Calculated properties

BaTiO3 (Amm2), -1.2% biaxial strain in the (100) plane / revPBE (remark: without LO-TO splitting) / top zone-centre optical mode: 556 cm⁻¹; vs experiment: unstrained BaTiO3 (Amm2): highest zone-centre phonon 532 cm⁻¹ (Raman scattering)
ordered Sc0.5In0.5N (P-6m2), uniaxial [0001] strain of +2.4% / DFT (PBE) / V/N: 14.5 Å^3/atom
AgAu2In3Sn6 (Cm) / DFT (PBEsol) / density of electronic states g(E) within roughly 0.4 eV on either side of the Fermi level: 0.413 states/eV per atom
ordered W0.25Mo0.75S2 (P-6m2), uniaxial [11-20] strain of -1.5% / PBE+D3(BJ) / harmonic mean of the directional hole effective masses: 0.747 m₀ / energy difference ΔE with respect to the unstrained lattice: 2.982 meV per atom / tension-positive uniaxial stress: -3.557 GPa
KMoO4 (I41/a) / DFT (PBE) (remark: doubtful) / density of electronic states g(E) within roughly 0.4 eV on either side of the Fermi level: 0.813 states/eV per atom
Ti2TaCu3 (P3m1) / DFT (PBE) / density of electronic states g(E) within roughly 0.2 eV on either side of the Fermi level: 1.066 states/eV per atom
CuMnRbS2 (I-4m2) / DFT (PBE) / total magnetic moment per atom: 1.00 μB per atom
AgAl3Ni (P3m1), (0001) plane strained biaxially by +1.2% / EAM (force field) (remark: doubtful: it relaxed to a cell whose proportions differ from the given one's by over 8%) / V/N: 17.4 Å^3/atom